PBE run on Cd2Sn3O8 [C2/m, No. 12] finished: theoretical min. direct gap = 1.071 eV
rev-vdW-DF2 run on GeC [P6_3/mmc, No. 194] finished: theoretical min. direct gap = 0.492 eV
PBE+D3(BJ) run on Hf3S5Se [R3], sheet, 1 layer finished: theoretical min. direct gap = 1.724 eV [lab value: bulk Hf3S5Se (alloy, P-3m1): band gap 1.73 eV (300 K, optical absorption edge)]
HSE06@PBE run on BeZnSe2 [I-42d, No. 122] finished: theoretical min. direct gap = 3.395 eV
HSE06@PBE run on GeSiO3 [R-3, No. 148], two-dimensional crystal, 2 layers finished: theoretical min. direct gap = 4.896 eV
optB88-vdW run on (11-20) SnGe4C surface [P3m1, No. 156], 7.8 Å film finished: theoretical min. direct gap = 0.234 eV
r2SCAN run on (110) c-BN surface, 7.7 Å film finished: theoretical min. direct gap = 3.719 eV [lab value: BN (hexagonal (h-BN), P63/mmc): smallest direct gap 6.4 eV (film, 300 K, photocurrent spectroscopy)]
PBE0@PBE run on (11-20) ordered AlP0.25As0.5Sb0.25 surface [P3m1, No. 156], 4.1 Å film finished: theoretical min. direct gap = 3.395 eV
HSE06@PBE run on ordered GaSe0.5S0.5 [P3m1, No. 156], two-dimensional crystal, 1 layer finished: theoretical min. direct gap = 3.195 eV
HSE06@PBE run on ordered WS0.5Se1.5 [Pmn2_1, No. 31], two-dimensional crystal, 1 layer finished: theoretical min. direct gap = 2.174 eV
rev-vdW-DF2 run on Tl2O [R-3m, No. 166], two-dimensional crystal, 4 layers finished: theoretical min. direct gap = 0.727 eV
r²SCAN+D4 run on (001) Ga2Al2SiO8 surface [C2/m, No. 12], 7.5 Å film finished: theoretical min. direct gap = 2.260 eV
HSE06@PBE run on (11-20) BiSb surface [R3m, No. 160], 11.2 Å film (remark: doubtful: the step to a band edge, which was taken from another method's bands, may not hold here) finished: theoretical min. direct gap = 0.387 eV
HSE06@PBE run on (100) tetragonal ZrO2 surface, 7.2 Å film finished: theoretical min. direct gap = 5.365 eV [lab value: ZrO2 (tetragonal, P42/nmc): smallest direct gap 5.87 eV (film, nanostructure, 5 nm layers in Al2O3 nanolaminate, Al2O3 absorption subtracted, optical transmission and reflection)]
HSE06@PBE run on InP, (110) slab, about 8 Å thick, with As for the outermost P finished: theoretical min. direct gap = 1.717 eV
HSE06 run on TiSiO4 [Cmmm, No. 65] finished: theoretical min. direct gap = 2.606 eV